According to PET-MAD-S 1.6 (machine-learned potential), TiTa2NbC4 (C2/m) (+1% uniaxial strain along [100]) has a volume of 11.0 Å³/atom.

At the DFT (PBE) level, LaNiBN (P4/nmm) (+1.5% biaxial strain in the (100) plane) shows a volume of 13.3 Å³/atom. As measured, unstrained LaNiBN (P4/nmm) has a volume of 13.29 Å³/atom (diffraction).

According to Stillinger-Weber (force field), ordered ZnS0.5Te0.5 (R3m) has a volume of 24.3 Å³/atom.

According to WC, ScGa2AlN4 (P3m1) (at 16 GPa) has a volume of 11.2 Å³/atom.

At the DFT (PBE) level, Ta3CP2 (R32) shows a volume of 14.6 Å³/atom.

At the PBE+SOC level, zinc-blende InP shows a volume of 26.4 Å³/atom. Experiment gives InP (F-43m) a volume of 25.27 Å³/atom (diffraction).

According to PET-MAD-S 1.6+D3(BJ) (machine-learned potential), HfZrNi2Sn2 (R3m) (+2% uniaxial strain along [0001]) has a volume of 18.7 Å³/atom.

At the rigid-ion Morse (force field) level, BaZnO2 (P3_121) (+0.75% biaxial strain in the (0001) plane) shows a volume of 17.2 Å³/atom. Experimentally, unstrained BaZnO2 (P3121) has a volume of 16.84 Å³/atom (diffraction).

According to PBE+U, CuGaOS (P3m1) has a volume of 15.8 Å³/atom.

At the PET-OMAD-S (machine-learned potential) level, Zn4ZrSb2As2 (P4/mmm) (+3% biaxial strain in the (001) plane) shows a volume of 22.6 Å³/atom.

According to DFT (PBEsol), LiRh (P-6m2) has a volume of 13.1 Å³/atom.

At the PET-OMAD-S+D3(BJ) (machine-learned potential) level, SrSnO3 (Imma) shows a volume of 13.0 Å³/atom. In experiments on SrSnO3 (Pnma), the volume is 13.13 Å³/atom (diffraction).

According to PBE+D3(BJ), HfTaS2Se2 (Pm) (-1.5% biaxial strain in the (100) plane) has a volume of 20.6 Å³/atom.

At the rigid-ion Morse (force field) level, pseudobrookite MgTi2O5 shows a volume of 11.7 Å³/atom. Experimentally, it has a volume of 11.37 Å³/atom (diffraction).

At the DFT (PBE) level, TiGeSi (P2) (at 12 GPa) shows a volume of 14.0 Å³/atom.

According to PBE+D3(BJ), Al2NP (R3m) (+2% biaxial strain in the (0001) plane) has a volume of 15.3 Å³/atom.